First-principles data

PBEsol predicts that ordered Cd$_{0.8}$Hg$_{0.2}$O (space group C2/m) ((001)-plane biaxial strain: +3.6%) has a volume per atom of 13.7 Å^3/atom.
HSE06+D3 predicts that Xe (space group Fm-3m) has a volume per atom of 72.3 Å^3/atom.
vdW-DF-cx gives KTlI2 (space group R-3m) (at 6 GPa) (remark: doubtful: it relaxed to a cell whose proportions differ from the given one's by over 8%) a volume per atom of 33.8 Å^3/atom.
r2SCAN gives La2NiVO6 (space group R-3) (remark: not the ground state) a volume per atom of 11.8 Å^3/atom.
PBEsol predicts that SrNiPdSi (space group P63mc) has a volume per atom of 19.4 Å^3/atom.
r2SCAN gives Ag2MgSnS4 (space group Ama2) a volume per atom of 23.9 Å^3/atom.
TM gives LaCrH6 (space group R-3m) a volume per atom of 9.1 Å^3/atom.
PBEsol gives Y2C3N6 (space group C2/m) a volume per atom of 12.5 Å^3/atom.
PBEsol predicts that Sn$_{3}$CGe$_{2}$ (space group P$\bar{4}$m2) (-0.75% uniaxial strain parallel to [001]) has a volume per atom of 23.7 Å^3/atom.
HSE06 gives FePb$_{4}$ (space group P4/mcc) (remark: doubtful) a volume per atom of 27.4 Å^3/atom.
PBEsol gives Ti$_{2}$TaVN$_{2}$ (space group P4mm) ((100)-plane biaxial strain: -1.5%) a volume per atom of 11.5 Å^3/atom.
When unstrained AlN (P63mc) is measured, the volume is 10.43 Å³/atom (diffraction). MEAM (force field) predicts that AlN (space group Fm-3m) (-1.5% uniaxial strain along [001]) has a volume per atom of 8.5 Å^3/atom.
Experimentally, TaSn2 (Fddd) has a volume of 22.04 Å³/atom (diffraction). PET-MAD-S 1.6 (machine-learned potential) gives TaSn$_{2}$ (space group P6$_{2}$22) a volume per atom of 20.5 Å^3/atom.
PET-OMat-S+D3(BJ) (machine-learned potential) gives MgSn$_{2}$As$_{2}$ (space group Cmc2$_{1}$) (+2% uniaxial strain parallel to [100]) a volume per atom of 23.8 Å^3/atom.
r2SCAN gives ordered CaPd$_{2}$As$_{1.5}$Sb$_{0.5}$ (space group P$\bar{4}$m2) a volume per atom of 19.9 Å^3/atom.
r2SCAN gives ordered Mg$_{0.4}$Cd$_{0.6}$S$_{0.6}$Se$_{0.4}$ (space group Imm2) (+1% uniaxial strain parallel to [001]) a volume per atom of 25.6 Å^3/atom.
PBEsol predicts that Ru2CoNi2Al3 (space group R3m) (+2% uniaxial strain along [1-100]) has a volume per atom of 12.3 Å^3/atom.
PBEsol predicts that Mg2AgGaSeS3 (space group Cm) has a volume per atom of 22.5 Å^3/atom.
In experiments on C10H6O6 (C2/c) at ambient pressure, the volume is 10.47 Å³/atom (296 K, diffraction). rVV10 predicts that C$_{10}$H$_{6}$O$_{6}$ (space group C2/c) (external pressure of 1 GPa) has a volume per atom of 9.3 Å^3/atom.
PBEsol gives Zr3AlN (space group Cmcm) a volume per atom of 17.1 Å^3/atom.
r2SCAN gives Sr$_{3}$RuS$_{6}$ (space group R$\bar{3}$c) a volume per atom of 22.6 Å^3/atom.
PBEsol gives ordered Ti$_{3}$Al$_{0.5}$Ga$_{0.5}$N (space group Amm2) a volume per atom of 13.4 Å^3/atom.
PET-OMat-S (machine-learned potential) predicts that Ti3Fe4Ga (space group P4/mmm) (+4.5% biaxial strain in the (001) plane) has a volume per atom of 13.5 Å^3/atom.
LDA gives Ti$_{3}$IrPd$_{2}$Ge$_{2}$Si (space group Amm2) a volume per atom of 14.5 Å^3/atom.
rVV10 predicts that C$_{3}$H$_{20}$N$_{4}$Se$_{10}$ (space group Fmm2) has a volume per atom of 15.7 Å^3/atom.
r2SCAN+SOC gives YCu (space group Cmcm) a volume per atom of 21.5 Å^3/atom.
As measured, NbNi3 (I4/mmm) has a volume of 12.14 Å³/atom (diffraction). PBEsol gives gamma''-NbNi$_{3}$ (space group I4/mmm) a volume per atom of 11.9 Å^3/atom.
GAM predicts that ScGe$_{2}$ (space group Cmcm) (remark: doubtful: it relaxed to a cell whose proportions differ from the given one's by over 8%) has a volume per atom of 17.8 Å^3/atom.
HSE06 predicts that ordered Hf$_{0.5}$Zr$_{0.5}$CuGa (space group P$\bar{6}$m2) (-1% uniaxial strain parallel to [0001]) has a volume per atom of 16.4 Å^3/atom.
MACE-MPA-0 (machine-learned potential) gives TiV$_{2}$CrN$_{4}$ (space group P2/m) a volume per atom of 8.7 Å^3/atom.
HSE06 gives CaMg3Hf4Co6 (space group Pm) a volume per atom of 16.3 Å^3/atom.
GFN1-xTB (tight binding) predicts that Nb$_{7}$Mo (space group P4/mmm) ((110)-plane biaxial strain: +1.5%) has a volume per atom of 18.9 Å^3/atom.